First-principles data

r2SCAN meta-GGA gives the SnSi₂Ge₃(11-20) surface in P3m1, No. 156 (4.1 Å film with H-terminated surfaces) a calculated band gap of 2.30 eV. HSE06@PBE gives the (010) surface of monoclinic Li2ZrO3 in C2/c (4.5 Å film) an IP of 5.86 eV. r2SCAN meta-GGA predicts that the Ga₅As₄Sb(11-20) surface in R3m, No. 160 (4.1-Å-thick slab) has an IP of 5.34 eV. DFT (PBEsol) gives the (100) surface of lithium gallium aluminum oxide (Li₃GaAl₂O₆) in C2/m, No. 12 (13.0-Å-thick slab) a specific surface energy of 2.12 J/m2. DFT (PBE) gives the (101) surface of Pd-Pb compound PdPb₂ in I4/mcm, No. 140 (11.1-Å-thick slab) a work function of 3.98 eV. AM05 gives the neutral C vacancy (site 7 of 7) in Sn₂Si₆C₇Ge in P3m1, No. 156 (48-atom supercell, referenced to the pure elements) (remark: doubtful: it includes the strain energy of another functional's geometry) a formation energy of 3.65 eV. HSE03 gives indium yttrium aluminum nitride (In₂YAlN₄) in P3m1, No. 156 (+1.5% biaxial strain in the (0001) plane, indexed on the ordered cell) a calculated largest gap near E_F of 1.444 eV and a calculated E_gap (HOMO-LUMO) of 1.444 eV. PBE+D3(BJ) predicts that the neutral Al vacancy (next to 1 Al and 3 Te) in Al₂TeSe in R3m, No. 160 (52-atom supercell, referenced to the pure elements) has a formation energy of 1.90 eV. DFT (PBEsol) gives CoNiSi2 in Pmn21 a density of states within about 0.2 eV of the Fermi energy of 0.315 states/eV per atom. DFT (PBE) gives the (010) surface of Pt-Ni compound PtNi₂ in P2₁/m, No. 11 (6.7-Å-thick slab) a net spin moment of 0.65 μB/atom. DFT (PBE) predicts that the neutral In vacancy (next to 3 C and 1 O) in In₂CO in P3m1, No. 156 (cell size N_atoms = 36) has an avg. 1NN radial relaxation around the defect (+ outward, − inward) of 0.167 Å and a maximum change in position of a host atom of 0.219 Å. MACE-MPA-0 (machine-learned potential) predicts that a neutral Cu-on-Zr antisite in Zr-Cu-Zn compound Zr₃Cu₂Zn in Fd-3m, No. 227 (24-atom supercell, referenced to the pure elements) has a formation energy of 0.38 eV. r2SCAN+D3(BJ) predicts that a 2D sheet of 4H-gallium selenide (3L) has an energy of cleavage of 0.26 J/m2. r2SCAN meta-GGA predicts that the (0001) surface of Sc₂O₃ (scandium oxide) in R-3c, No. 167 (7.2-Å-thick slab) has an electron affinity χ of 3.32 eV. DFT-LDA gives the (100) surface of gallium aluminum phosphide (GaAl₂P₃) in I-4m2, No. 119 (3.9-Å-thick slab) an IP of 6.08 eV. DFT (PBEsol) gives In₂Al₂AsSb₃ in Amm2, No. 38 an E_f of -0.11 eV/atom. HSE06@PBE predicts that the (10-10) surface of GaN (gallium nitride) (11.2-Å-thick slab) has an electron affinity χ of 3.87 eV. Experimentally, the (10-10) surface of GaN (P63mc) has an electron affinity of 4.06 eV ((10-10) face, scanning tunnelling spectroscopy in vacuum). r2SCAN meta-GGA gives Mg2Hg3ZnTe6 in Cm (remark: doubtful: it includes the strain energy of another functional's geometry) an E_f of -0.52 eV/atom. HSE06 hybrid DFT gives a 2D sheet of GeSe (germanium selenide) an electron affinity χ of 3.25 eV. rSCAN predicts that scandium aluminum indium oxide (ScAlIn₂O₆) in R3, No. 146 (remark: doubtful: it includes the strain energy of another functional's geometry) has a mixing energy relative to ScInO₃ and AlInO₃ in the R32 structure of 0.608 meV atom⁻¹. DFT-LDA gives FeNiB2 in Amm2 a density of states within about 0.2 eV of the Fermi energy of 0.496 states/eV per atom, a mean carrier speed at the Fermi energy of 2.351 10⁵ m/s, a spin polarisation in the vicinity of the Fermi level of -6.46 % and a largest local spin magnetic moment μ_spin of 0.477 Bohr magnetons. DFT (PBEsol) gives a thin film exposing the (100) face of cobalt nickel silicide (CoNiSi₄) (approximately 8 Å thick, {110} in cubic notation, with platinum replacing the outermost cobalt) a mean nearest-neighbour distance of 2.306 Å, a vertical distance between the top and bottom atoms of 5.936 Å and a nearest-neighbor distance between a substituted site and the rest of the film of 2.443 Å. DFT (PBEsol) gives the (110) surface of CrTaO₄ (chromium tantalate) in I4₁md, No. 109 (9.3-Å-thick slab) an IP of 5.96 eV. DFT (PBE) predicts that the Au-Mn compound AuMn in Pm-3m, No. 221 has a density of states within about 0.4 eV of the Fermi energy of 0.582 states/eV per atom and a largest local spin magnetic moment μ_spin of 3.719 Bohr magnetons. In experiments on AuMn (distorted CsCl type, P4/mmm), the ordered moment is 3.5 μB (for Mn). DFT (PBE) predicts that the neutral In vacancy (site 1 of 3) in indium gallium arsenide (InGaAs₂) in P3m1, No. 156 (cell size N_atoms = 48) (remark: doubtful) has a total spin moment per cell of 1.027 Bohr magnetons. DFT (PBE) gives HfZrTi2O8 in Pm (remark: doubtful) a m_e* of 1.68 mₑ. HSE06@PBE predicts that the (010) surface of indium gallium aluminum phosphide (InGaAlP₃) in Cm, No. 8 (4.0-Å-thick slab) has a calculated minimum direct band gap of 2.881 eV. DFT (PBE) gives the (110) surface of titanium tantalum silicide (TiTaSi₄) in C2/m, No. 12 (6.9-Å-thick slab) a density of states within about 0.2 eV of the Fermi energy of 0.646 states/eV per atom. DFT (PBE) predicts that the neutral S vacancy in Bi₂O₂S (bismuth oxysulfide) in I4/mmm, No. 139 (25-atom supercell, referenced to the pure elements) (remark: doubtful: it includes the strain energy of another functional's geometry) has a formation energy of 2.49 eV. r2SCAN+D3(BJ) predicts that a 2D sheet of CdI2-type magnesium iodide (3L) has an energy of cleavage of 0.19 J/m2. DFT (PBE) predicts that nickel platinum oxide (Ni₃PtO₈) in P-3m1, No. 164 (remark: doubtful) has a m_e* of 1.01 mₑ. DFT-LDA gives a 2D sheet of chromium platinum selenide (CrPtSe₄) a calculated band gap of 0.00 eV.